DFT results

When magnesium metatitanate in I4/mcm is calculated with SevenNet-0 (machine-learned potential), the lowest optical phonon frequency at Γ (imaginary shown as negative) is -260.4 cm^-1.
When zinc metavanadate in C2 (pressurized to 10 GPa) is calculated with r²SCAN, the cell volume per atom is 10.1 Å³ per atom. Experimentally, ZnV2O6 (C2) at ambient pressure has a volume of 11.07 Å³/atom (diffraction).
We ran HSE06 on Al4PNS3 in P-6m2 and found that its calculated energy gap is 0.00 eV.
We ran r²SCAN on Sn2AlBiO6 in Fm-3m and found that its enthalpy of formation is -1.42 eV atom⁻¹.
We ran GFN1-xTB (tight binding) on rock-salt InN in Fm-3m (remark: without LO-TO splitting) and found that its highest Γ-point phonon frequency is 257 cm^-1. In experiments on InN (F-43m), the highest zone-centre phonon is 457 cm⁻¹ (film, Raman scattering).
We ran HSE06@PBE on Mo2Se3Te in Pmm2 ((010) plane strained biaxially by -1.5%) and found that its calculated energy gap is 1.05 eV. In the lab, Mo2Se3Te (alloy, P63/mmc) shows an optical gap of 1.42 eV (1 layer, photoluminescence peak).
We ran GGA-PBE on CaTiO2Te in P4/mmm and found that its polycrystalline shear modulus in the Voigt-Reuss-Hill approximation is 47.80 GPa, its isotropic Young's modulus in the Voigt–Reuss–Hill (VRH) scheme is 121.5 GPa, its elastic stiffness c11 is 224.6 GPa, its elastic stiffness c12 is 112.1 GPa and its elastic stiffness c13 is 20.39 GPa.
We ran MACE-MPA-0 (machine-learned potential) on 4H-ZnS in P63mc (started as P63mc (form 2)) and found that its polycrystalline shear modulus in the Voigt-Reuss-Hill approximation is 30.82 GPa, its isotropic Young's modulus in the Voigt–Reuss–Hill (VRH) scheme is 80.56 GPa, its elastic stiffness c11 is 114.6 GPa, its elastic stiffness c12 is 55.93 GPa, its elastic stiffness c13 is 38.48 GPa and its elastic stiffness c33 is 131.4 GPa. Experiment gives ZnS (phase not stated) a shear modulus of 33 GPa (ceramic, 293 K, polycrystal average computed from measured single-crystal data) and a Young's modulus of 75 GPa (single crystal).
We ran rev-vdW-DF2 on antimony(III) sulfide in R-3m and found that its bulk modulus B0 is 41 GPa. In the lab, Sb2S3 (Pnma) shows a bulk modulus of 26.9 GPa (pressure-volume equation of state).
When In4Ga3As3Sb4 in Cm (pressurized to 4.5 GPa) is calculated with WC, the calculated energy gap is 0.00 eV.
We ran GGA-PBEsol on LuCuNBr in P3m1 and found that its mass density is 7.795 g/cm3, its mean distance to the closest neighbouring atom is 2.120 Å, its a-axis lattice constant is 3.615 Å, its length of lattice vector c is 6.257 Å and its average Br-site bond length (3 nearest neighbors) is 2.631 Å.
When Fe5Ni in P-6m2 is calculated with PET-OMat-S (machine-learned potential), the polycrystalline shear modulus in the Voigt-Reuss-Hill approximation is 116.4 GPa, the isotropic Young's modulus in the Voigt–Reuss–Hill (VRH) scheme is 269.6 GPa, the elastic stiffness c11 is 295.8 GPa, the elastic stiffness c12 is 53.16 GPa, the elastic stiffness c13 is 37.25 GPa and the elastic stiffness c33 is 337.2 GPa.
When ScInAl2O6 in P-3m1 is calculated with MACE-MPA-0 (machine-learned potential), the polycrystalline shear modulus in the Voigt-Reuss-Hill approximation is 94.66 GPa, the isotropic Young's modulus in the Voigt–Reuss–Hill (VRH) scheme is 242.9 GPa, the elastic stiffness c11 is 289.8 GPa, the elastic stiffness c12 is 137.9 GPa, the elastic stiffness c13 is 131.6 GPa and the elastic stiffness c33 is 299.5 GPa.
We ran PET-OMat-S (machine-learned potential) on β-molybdenum monoboride and found that its cell volume per atom is 10.4 Å³ per atom. Experiment gives MoB (I41/amd) a volume of 10.23 Å³/atom (diffraction).
When Pb2HfTiO6 in Fm-3m is calculated with r²SCAN, the cell volume per atom is 13.1 Å³ per atom.
When tetragonal barium titanium oxide is calculated with GW (G0W0@LDA), the calculated energy gap is 3.38 eV. As measured, BaTiO3 (P4mm) has a band gap of 3.3 eV (tetragonal).
When MgZn3Sn2Si2N8 in C2 is calculated with PET-OMAD-S+D3(BJ) (machine-learned potential), the cell volume per atom is 11.6 Å³ per atom.
When Zr4Al2CN in P-3m1 is calculated with GGA-PBEsol, the DOS within ~0.4 eV of EF is 0.377 states/eV per atom.
We ran GGA-PBEsol on ScIn2GaO6 in R3 and found that its elastic stiffness c13 is 123.6 GPa, its elastic stiffness c33 is 244.8 GPa, its elastic stiffness c44 is 68.67 GPa, its νH is 0.328, its polycrystalline longitudinal elastic wave velocity vl is 6.672 km/s and its S-wave velocity of the polycrystalline material is 3.373 km/s.
We ran revPBE+D3(BJ) on a nanosheet of indium monosulfide (biaxial in-plane strain ε = +1.5%) and found that its lowest optical phonon frequency at Γ (imaginary shown as negative) is 45.31 cm^-1.
We ran r²SCAN on ruthenium ditelluride in Pa-3 ((001) plane strained biaxially by +1%) and found that its strain-induced change in total energy is 3.977 meV atom⁻¹ and its average of the two in-plane principal stresses (tension taken as positive) is 2.804 GPa.
When CsCl-type SiRu in Pm-3m is calculated with GGA-PBE, the polycrystalline longitudinal elastic wave velocity vl is 6.897 km/s, the S-wave velocity of the polycrystalline material is 3.579 km/s and the Debye temperature derived from elastic moduli is 511.6 K.
When aluminum nitride in F-43m is calculated with GW (G0W0@PBE), the calculated minimum direct band gap is 5.600 eV. When AlN (F-43m) is measured, the smallest direct gap is 5.93 eV (film, spectroscopic ellipsometry).
We ran GFN1-xTB (tight binding) on SnSi4Ge5 in R3m (uniaxially strained by -0.8% along [0001]) (remark: doubtful: so small a gap may close between the k-points) and found that its calculated energy gap is 0.10 eV.